First-principles data

With AM05, we obtain for the (010) facet of monoclinic GaAl₂As₂P in #8 (t_film = 10.0 Å) a computed bandgap energy of 0.84 eV.

With r²SCAN, we obtain for monoclinic Zn₂HfSnO₆ in #14 a computed bandgap energy of 3.19 eV.

With GGA-PBEsol, we obtain for Ti substituting for W in WN in P63mc (5.56% Ti) a D(E) averaged from about 0.4 eV below to about 0.4 eV above E_F of 0.662 states/eV per atom.

With GGA-PBEsol, we obtain for CdMgAl3GaO8 in R3m an alloy formation enthalpy from the F-43m parent compounds CdMgGa₄O₈ and CdMgAl₄O₈ of 3.498 meV/atom.

With vdW-DF-cx, we obtain for the (010) facet of monoclinic ordered Sc₀.₅In₀.₅N in #12 (t_film = 6.5 Å) (remark: doubtful: it includes the strain energy of another functional's geometry) a surface energy per unit area of 2.36 J m-2.

With GGA-PBEsol, we obtain for the (001) facet of monoclinic Pd₃Ni in #15 (t_film = 8.8 Å) a surface energy per unit area of 1.74 J m-2.

With GGA-PBE, we obtain for a neutral Ti-on-Sr antisite (Ti_Sr) in tetragonal SrCaTi₂O₆ in #121 (40 atoms per supercell) (remark: doubtful: the moment doesn't fit the electron count, so bands are partly filled on this k-mesh) a net magnetic moment of the simulation cell (spin only) of 1.507 Bohr magnetons and a largest atomic spin magnetic moment of 0.984 Bohr magnetons.

With HSE03, we obtain for the (100) facet of tetragonal ordered Mg₀.₈Cd₀.₂S in #119 (t_film = 8.1 Å) a computed E_g^dir of 3.461 eV.

With GGA-PBE, we obtain for the (100) facet of orthorhombic titanium monoselenide (TiSe) in #62 (t_film = 12.8 Å) a D(E) averaged from about 0.2 eV below to about 0.2 eV above E_F of 0.897 states/eV per atom.

Calculations on Cl substituting for Te (next to 3 Ga) in InGaTe2 in P-6m2 (1 in 16) with vdW-DF-cx (remark: doubtful) yield a net magnetic moment of the simulation cell (spin only) of 0.104 Bohr magnetons and a largest atomic spin magnetic moment of 0.015 Bohr magnetons.

Calculations on monoclinic Pt₃NiGeSi₃ in #6 with GGA-PBE yield a D(E) averaged from about 0.4 eV below to about 0.4 eV above E_F of 0.297 states/eV per atom.

Calculations on a 2D sheet of β-gallium selenide (1 layer thick) with PBE0@PBE yield a computed bandgap energy of 3.57 eV. In the lab, GaSe (P63/mmc) shows a band gap of 2.3 eV (film, 3 layers, 77 K, scanning tunnelling spectroscopy).

With MACE-MPA-0+D3(BJ) (machine-learned potential), we obtain for the (110) facet of zinc-blende magnesium selenide in #216 (t_film = 8.4 Å) a surface energy per unit area of 0.64 J m-2.

With DFT-LDA, we obtain for the (010) facet of monoclinic Hf₂V₂CN₃ in #12 (t_film = 6.1 Å) a D(E) averaged from about 0.2 eV below to about 0.2 eV above E_F of 0.574 states/eV per atom.

With GGA-PBE, we obtain for the (001) facet of B11 TiCu (t_film = 11.8 Å) a D(E) averaged from about 0.2 eV below to about 0.2 eV above E_F of 1.147 states/eV per atom.

Calculations on a sheet of AlGa3Se2S2 with GGA-PBE yield a mean nearest-neighbour (NN) spacing of 2.415 Å, a vertical height h between the lowest and highest atoms of 4.776 Å, an a-axis lattice constant of 3.721 Å, a lattice parameter b of 6.443 Å, an average distance d_avg from Al to the 4 nearest atoms of 2.458 Å and an average distance d_avg from Ga to the 4 nearest atoms of 2.446 Å.

With MS2, we obtain for a 2D sheet of indium monotelluride (InTe) a computed bandgap energy of 1.75 eV.

With DFT-LDA, we obtain for a neutral vacancy on the Zr sublattice (V_Zr) in tetragonal ZrCuSiAs in #129 (relative to the pure elements, supercell of 32 atoms) (remark: doubtful: it includes the strain energy of another functional's geometry) a defect formation energy of 4.49 eV.

Calculations on monoclinic W₂MoN₃ in #8 with GGA-PBE yield a lowest zone-center optical phonon frequency (negative if imaginary) of 123.4 cm⁻¹.

Calculations on the (001) surface of B20 RhGe in P213 (7.3 Å film) with GGA-PBE yield a D(E) averaged from about 0.2 eV below to about 0.2 eV above E_F of 0.599 states/eV per atom.

Calculations on the (11-20) facet of hexagonal Ti₄SiPd in #187 (t_film = 4.5 Å) with GGA-PBEsol yield a D(E) averaged from about 0.2 eV below to about 0.2 eV above E_F of 1.905 states/eV per atom.

With GGA-PBE, we obtain for As incorporated on the Te sublattice (As_Te) in 2H-tungsten ditelluride (1 out of 16) (remark: doubtful: it includes the strain energy of another functional's geometry) an energy of substitution of 0.60 eV.

Calculations on the (010) surface of HfW2TiO8 in Cmmm (10.3 Å film) with GGA-PBEsol yield a workfunction of 4.65 eV.

With r²SCAN, we obtain for a (001)-oriented slab of AuCu₅ (approximately 13 Å thick, {111} in cubic notation, with zinc replacing the outermost copper) a workfunction of 4.43 eV.